With r2SCAN+rVV10, we obtain for zinc indium selenide (ZnIn₂Se₄) in I4̄, No. 82 a B_0 of 38 GPa.

Calculations on NdOs₂Si₂ in I4/mmm, No. 139 with r2SCAN meta-GGA yield a B_0 of 157 GPa.

Calculations on Ni₂CuSi in Fm3̄m, No. 225 with r2SCAN meta-GGA yield a B_0 of 218 GPa.

Calculations on Sc₃CoRu₂Sn₃ in P6̄2m, No. 189 with r2SCAN meta-GGA yield a B_0 of 128 GPa.

With r2SCAN meta-GGA, we obtain for Ta₂Rh₂In in I4/mmm, No. 139 a B_0 of 184 GPa.

With r2SCAN meta-GGA, we obtain for antifluorite lithia a B_0 of 87 GPa. In experiments on it, the bulk modulus is 82 GPa (300 K, from elastic constants by inelastic neutron scattering).

Calculations on SrMg₂Cu in Cmcm, No. 63 with r2SCAN meta-GGA yield a B_0 of 33 GPa.

With r2SCAN meta-GGA, we obtain for BiPtSe in P2₁3, No. 198 a B_0 of 101 GPa.

With r2SCAN meta-GGA, we obtain for Sr2La2O5 in Cmce a B_0 of 109 GPa.

With r2SCAN meta-GGA, we obtain for MoRh5 in Cmmm a B_0 of 283 GPa.

Calculations on Hf₂N₂Te in Immm, No. 71 with r2SCAN meta-GGA yield a B_0 of 124 GPa.

Calculations on ordered Mg₀.₅Zn₀.₅Se in P4̄m2, No. 115 with r2SCAN+rVV10 yield a B_0 of 58 GPa.

With r2SCAN+U, we obtain for MnFeCrO₄ in P4₁22, No. 91 a B_0 of 180 GPa.

Calculations on Ag₂ZrAl in Fm3̄m, No. 225 with r2SCAN meta-GGA yield a B_0 of 124 GPa.

Calculations on Zr₆Sb₂P in P6̄2m, No. 189 with r2SCAN meta-GGA yield a B_0 of 126 GPa.

Calculations on Zr₄In₃ in P6/mmm, No. 191 with r2SCAN meta-GGA yield a B_0 of 105 GPa.